First-principles data

DFT-HSE06 gives MgAl2H8 (P-3m1) a calculated band gap of 5.75 eV.
r2SCAN+U gives Ba2La2Co4O11 (Cmmm) a calculated band gap of 0.00 eV.
DFT-HSE06 predicts that NaLi2VO4 (Pmn21) has a calculated band gap of 5.72 eV.
DFT-HSE06 predicts that Hg5O4I2 (C2/m) has a calculated band gap of 2.43 eV.
DFT-r2SCAN gives LiHf2N2Cl2 (R-3m) a calculated band gap of 0.00 eV.
DD-r2SCANH gives CaCl2 (Fm-3m) a calculated band gap of 7.96 eV. In experiments on CaCl2 (Pnnm), the band gap is 10.5 eV (single crystal, XPS and quantum yield).
DFT-HSE06 predicts that ordered K0.5Li0.5F (Pna21) has a calculated band gap of 8.68 eV.
DFT-HSE06 gives Rb3P7 (R3c) a calculated band gap of 3.02 eV.
DFT-HSE06 predicts that K2Cu2GeS4 (C222) has a calculated band gap of 2.10 eV. When K2Cu2GeS4 (monoclinic) is measured, the band gap is 2.3 eV (single crystal).
DFT-HSE06 gives CaI2O8 (P2) a calculated band gap of 3.39 eV.
DFT-r2SCAN predicts that RuRh (P-6m2) has a calculated band gap of 0.00 eV.
DFT-PBE gives K2FeCl6 (Fm-3m) a calculated band gap of 0.00 eV.
DFT-r2SCAN predicts that B3PO3 (R3) has a calculated band gap of 3.30 eV.
DFT-HSE06 gives NaMoSi2O6 (P-1) a calculated band gap of 3.93 eV.
r2SCAN+U predicts that MgMoO2(SeO4) (P21212) has a calculated band gap of 3.72 eV.
DFT-r2SCAN predicts that AlOsO4 (P2/c) has a calculated band gap of 0.74 eV.
r2SCANh predicts that LiInW2O8 (P2/c) (NSP calculation) has a calculated band gap of 4.62 eV.
an optimally tuned hybrid with spin-orbit coupling predicts that LiAlTe2 (Cc) has a calculated band gap of 3.55 eV.
r2SCAN+rVV10 predicts that Mn2Be4As2Te3 (I-4m2) has a calculated band gap of 0.33 eV.
evGW0 gives NbClF3 (C2/m) a calculated band gap of 4.11 eV.
DFT-r2SCAN predicts that NaInTe2 (I4/mcm) has a calculated band gap of 1.00 eV.
DFT-HSE06 gives CuAlGe2N4 (Pc) a calculated band gap of 2.46 eV.
DFT-r2SCAN gives LiB (P-42m) a calculated band gap of 0.00 eV.
DFT-PBE gives Ag2HgI4 (I-4) a calculated band gap of 1.20 eV. As measured, Ag2HgI4 (I-4) has a band gap of 2.45 eV (nanostructure, diffuse reflectance).
DFT-r2SCAN predicts that RbPd2Sb2 (I4/mmm) has a calculated band gap of 0.00 eV.
r2SCANh predicts that BaHgO2 (P63/mmc) has a calculated band gap of 3.66 eV.
G0W0 with spin-orbit coupling predicts that NaLuHf2O6 (Pmc21) has a calculated band gap of 7.12 eV.
DFT-r2SCAN predicts that KPbTaTcO6 (F-43m) has a calculated band gap of 0.53 eV.
DFT-HSE06 predicts that ordered SrZr0.5Ti0.5O3 (P21/c) has a calculated band gap of 4.26 eV.
DFT (LDA) predicts that KHgBi (P-6m2) has a calculated band gap of 0.00 eV.
DFT-HSE06 gives In2PS (Amm2) a calculated band gap of 1.71 eV.
DFT-r2SCAN predicts that Ba2CdPb (Fm-3m) has a calculated band gap of 0.00 eV.